Computed values

InSbTe3 (C2/m, monoclinic) by r2SCAN+D3(BJ)-ATM (remark: doubtful: it includes the strain energy of another functional's geometry) => E_f -0.15 eV atom⁻¹
TaW3Si8 (tantalum tungsten silicide) (I4/mmm, tetragonal), +1% uniaxial strain along [001] by PBE => atomic volume 14.0 Å³/atom
GeSiO4 (C2, monoclinic) by PBE+D3(BJ) => electron effective mass m* 0.80 m_e
Zr3GeO8 (P2/m) by rigid-ion Morse (force field) => bulk modulus B 267 GPa
Ru2GeSi (P21, monoclinic), on the lattice of Ni2GeSi by rev-vdW-DF2 (remark: doubtful: the gap is so narrow that the bands may be crossed or inverted) => computed band-gap energy 0.04 eV; vs experiment: unstrained RuSi0.5Ge0.5 (alloy, P213): band gap 0.2 eV (electrical transport)
Mn3Co2NiSi6 (Cmmm) by r2SCAN => DOS near EF (about ±0.4 eV) 0.395 states/eV per atom, DOS spin polarization near EF 1.53 %, largest single-site spin moment (m_max) 2.039 Bohr magnetons
sodalite-type Ca4Al6O13, -3% biaxial strain in the (001) plane by HSE06@PBE => computed direct band gap 5.561 eV
LiBaF3 (Pm-3m), +4.5% shear strain between [110] and [001] by MACE-MPA-0+D3(BJ) (machine-learned potential) => min. optical phonon freq. at Γ (imag. as negative) 113.8 cm^-1
calcio-olivine (Ca2SiO4) by MACE-MPA-0 (machine-learned potential) => E_f -3.23 eV atom⁻¹; vs experiment: formation enthalpy -2253 kJ/mol (γ, 298.15 K)
CoBi2FeO6 (C2/m) by PBEsol => atomic volume 11.1 Å³/atom
intermetallic MnFePt6 (P4/mmm, tetragonal), +0.5% biaxial strain in the (100) plane by PBEsol => unit-cell edge length c 7.782 Å, crystallographic density Dx 18.32 g/cm3, mean distance to the closest neighbouring atom 2.723 Å, minimum first-shell coordination distance d_min of Mn 2.732 Å, longest Mn bond length in the first coordination shell 2.763 Å
Cs2ClBr (P4mm), -1.5% biaxial strain in the (001) plane, other dimensions held by PBE => electron effective mass m* 0.34 m_e
HfWN (Cm), +3.38% shear strain between [100] and [001] by r2SCAN+rVV10 => computed band-gap energy 0.00 eV
alpha-AlH3, at 4.5 GPa by GW (G0W0 from PBE) => computed direct band gap 5.030 eV; vs experiment: AlH3 (R-3c) at ambient pressure: optical gap 3.72 eV (powder, UV-vis diffuse reflectance absorption edge)
GaAlP2 (P3m1), +1.5% uniaxial strain along [0001] by LDA (remark: without LO-TO splitting) => top zone-centre optical mode 438 cm^-1
stannite Cu2CdSiTe4 (I-42m, tetragonal) by MACE-MPA-0 (machine-learned potential) => E_f -0.21 eV atom⁻¹
β-Nb2N (P-31m) by r2SCAN+rVV10 (remark: doubtful: it includes the strain energy of another functional's geometry) => E_f -1.14 eV atom⁻¹; vs experiment: formation enthalpy -255.6 kJ/mol (298.15 K, combustion bomb calorimetry)
Sn5Cd3O8 (tin cadmium oxide) (Cm, monoclinic), +2.4% biaxial strain in the (001) plane by rVV10 => E_strained − E_unstrained 2.445 meV atom⁻¹, direction-averaged in-plane stress σip (positive for tension) 0.866 GPa
HfC (hafnium carbide) (P3m1, trigonal) by PBE => crystallographic density Dx 9.659 g/cm3, mean distance to the closest neighbouring atom 1.930 Å, cell parameter a 3.486 Å, unit-cell edge length c 9.337 Å, average distance from the Hf site to its first coordination shell 2.175 Å; vs experiment: HfC (Fm-3m): density 12.7 g/cm³ (ceramic, 298 K)
ZnS (zinc sulfide) (P63/mmc, hexagonal) by PET-OMat-S (machine-learned potential) => E − E(R3m) 343.4 meV atom⁻¹
RbKH4N2 (Pm) by GW (G0W0 from PBEsol) => computed band-gap energy 4.51 eV
InGaS3 (indium gallium sulfide) (R3c, rhombohedral), -1.5% biaxial strain in the (0001) plane by r2SCAN (remark: without LO-TO splitting) => top zone-centre optical mode 366 cm^-1
Cr3FeSi4 (R3), +3.6% biaxial strain in the (0001) plane by PBE (remark: doubtful) => E_strained − E_unstrained 34.93 meV atom⁻¹
PtCoSi2 (platinum cobalt silicide) (Pmc21, orthorhombic), +1.2% uniaxial strain along [100] by LDA => DOS near EF (about ±0.2 eV) 0.216 states/eV per atom, E_strained − E_unstrained 0.645 meV atom⁻¹, uniaxial stress (tension positive) 1.744 GPa